According to PBEsol ΔSCF on r2SCAN geometries, Ga_i in beta-Ga2O3 (C2/m, monoclinic) (charge +3, on the Ga site with 6 O at 1.94 to 2.08 Å, atom: Ga with 4 O at 1.78 to 1.99 Å, part of the defect) (remark: such values missed their lab check, which had only other elements) has a Ga 2p core-level binding energy shift relative to the average over Ga sites in the perfect crystal of 1.88 eV. At the transition-state theory on HSE06-D3(BJ)//r2SCAN+rVV10 level, the reaction O-Ta(NtBu)(NEt2)2* + H2O → O-Ta(NtBu)(NEt2)(OH)* + HNEt2 (co-reactant's ligand exchange; following O-H* + Ta(NtBu)(NEt2)3 → O-Ta(NtBu)(NEt2)2* + HNEt2; the grafted Ta is bonded to two O of the surface) on amorphous InGaZnO4 surface with an OH density of 6.9 nm⁻² (surface supercell of 1.16 nm²) (remark: r2SCAN+rVV10 missed its lab check on barriers; a higher saddle may lie on the way; one patch of a glass that a learned potential made; the reference surface relaxed to a lower form) shows a log10 of the reaction rate per free site in s⁻¹ from the gas at 1 Torr and 200 °C of 2.3, a log10 of the reaction rate per free site in s⁻¹ from the gas at 1 Torr and 300 °C of 2.3, a log10 of the reaction rate per free site in s⁻¹ from the gas at 1 Torr and 400 °C of 2.3, a log10 of the rate constant in s⁻¹ from the adsorbed state at 100 °C of 1.4, a log10 of the rate constant in s⁻¹ from the adsorbed state at 200 °C of 3.7 and a log10 of the rate constant in s⁻¹ from the adsorbed state at 300 °C of 5.3. According to r²SCAN, Co_i in B2Ti (P6/mmm, hexagonal) (remark: not checked against measurements; may not be converged with the cell's size) has an impurity formation energy of Co with μ_Co = E_bulk(Co) of 7.19 eV. At the r2SCAN+rVV10//rev-vdW-DF2 level, the reaction Ni(tmeda)Cl2(g) + 2 SiH2Cl2(g) → NiSi(s) + tmeda(g) + SiCl2(g) + 4 HCl(g) (tmeda: tetramethylethylenediamine) (remark: this method missed its lab check, putting depositions too far uphill) shows a ΔE_rxn (electronic) of 3.68 eV, a reaction Gibbs energy at 200 °C with all gaseous species at partial pressures of 1 bar of 1.37 eV, a reaction Gibbs energy at 300 °C with all gaseous species at partial pressures of 1 bar of 0.93 eV and a reaction Gibbs energy at 400 °C with all gaseous species at partial pressures of 1 bar of 0.50 eV. According to r²SCAN, Pd2Ta (Immm, orthorhombic) has a unit-cell edge length a of 2.881 Å, a b lattice parameter of 3.8335 Å and a unit cell dimension c of 8.4477 Å. Experimentally, it has a = 2.896, b = 3.79, c = 8.397 Å (diffraction, on the paper's own axes). According to ωB97M-V//ωB97X-D3(BJ), gaseous Sn(allyl) (name: (allyl)tin) has a Sn 5p contribution to the orbital occupied by the extra electron in the rearranged anion of 98 % and an RMS orbital radius r_rms of the additional electron in the rearranged negative ion of 2.2 Å. At the HISS level, a near-interface O vacancy in SiO2/Si3N4 (z = 5.1 Å into a-SiO2 (z = 0 at interface 1), bonding neighbors: 2 Si) (remark: one site in one model; a metastable level in HSE06; includes a wider rearrangement of the stack; the same calculation in HSE06 missed its lab check) shows a (+1/0) charge transition level above the VBM of amorphous Si3N4 of 1.60 eV. According to HSE06-D3(BJ)//r2SCAN+rVV10, the reaction Zn* + 2 F* → Zn vacancy + ZnF2(g) at a top Zn atom (originally bonded to 4 F and 1 O) on fluorinated (10-10) facet of wurtzite-phase ZnO carrying 11.9 F per square nanometre (cell area 1.34 nm²) (remark: not checked against measurements; the surface is metastable, as it has a lower form) has an E_des of the etch product of 2.60 eV. According to r2SCAN+rVV10, the ligand transfer F* + AlCl(CH3)2 → CH3* + AlFCl(CH3), which hands CH3 to a top Zr atom (originally bonded to 6 F) on β-ZrF4(100) slab (cell area 1.54 nm²) (remark: not checked against measurements) has a ΔE_ads before reaction (negative if bound) of -1.81 eV, a net reaction energy including product desorption, relative to the separated reactants of 0.40 eV, a reaction energy from the separated reactants to the adsorbed products, before desorption of -1.54 eV and an energy change on desorption of the gaseous product of 1.94 eV. At the optB88-vdW//rev-vdW-DF2 level, CHNH on Si-terminated Mo5Si3(110) (remark: the same calculation in rev-vdW-DF2 missed its lab check) shows a formation energy referenced to gas-phase CH4, NH3 and H2 of 0.86 eV. At the optB88-vdW//rev-vdW-DF2 level, N(CH3)2 on N-precovered Rh(111) (6.0 N/nm²) (A = 1.01 nm²) (remark: the same calculation in rev-vdW-DF2 missed its lab check on clean surfaces; the layer has a lower arrangement that the search missed) shows a formation energy referenced to gas-phase CH4, NH3 and H2 of 1.55 eV and a ΔΔE_ads vs. clean surface (positive = weaker binding) of 0.45 eV. At the LDA level, perovskite-structured LaAlO3 (+2% biaxially strained (001) film, Imma structure) (remark: not checked against measurements) shows a calculated bandgap energy of 3.50 eV. According to HSE06 on r2SCAN+rVV10 geometries, Pca2₁ ZrO2 with 6.25% Y on cation sites, compensated by vacancies on 1.56% of O sites (polar-phase (111) in-plane lattice, ε∥ = +2%, this phase in its lowest-energy epitaxial orientation, single quasirandom Zr30Y2O63 supercell) (remark: not checked against measurements) has a HOMO offset relative to the polar Pca2_1 film, with levels aligned at the anions of 0.00 eV and a ΔE_CBM vs polar Pca21 film (anion alignment) of 0.00 eV. At the HSE06 on r2SCAN geometries level, the nearest metal to an H on metal at an O vacancy holding one H (charge +1) in amorphous gallium-zinc oxide (1:5 Ga:Zn) (remark: such values missed their lab check; a learned potential made the glass; some sites include a lasting rearrangement of the glass) shows a mean abs(C_Q) of ⁶⁷Zn for 4 sites with Zn as that atom of 15.4 MHz, a smallest absolute ⁶⁷Zn quadrupole coupling constant C_Q among 4 sites occupied by Zn of 11.3 MHz, a maximum absolute nuclear quadrupole coupling constant C_Q of zinc-67 among 4 sites where that atom is zinc of 18.2 MHz and a standard deviation (1σ) of the magnitude of the ⁶⁷Zn quadrupolar coupling constant C_Q over 4 Zn sites of 3.0 MHz. At the ωB97M-V with measured sublimation enthalpies level, the reaction Ru(acac)3(g) + 2 AlH3(N(CH3)3)(g) → Ru(s) + 2 AlH2(acac)(g) + Hacac(g) + 2 N(CH3)3(g) + 1/2 H2(g) (Hacac: acetylacetone (enol), acac: acetylacetonate) (remark: this method missed its lab check) shows a reaction enthalpy at 298 K of -3.61 eV. At the harmonic transition-state theory on RPBE//rev-vdW-DF2 level, the reaction SiCl3OCH3* → CH3O* + SiCl3* on Si-terminated NbSi2(10-12) (remark: DFT didn't follow the whole path; the reactant is unbound in this method, so this means little) shows a base-10 logarithm of the forward reaction rate constant in s⁻¹ at 200 °C of 2.3, a base-10 logarithm of the forward reaction rate constant in s⁻¹ at 300 °C of 3.8 and a base-10 logarithm of the forward reaction rate constant in s⁻¹ at 400 °C of 4.9.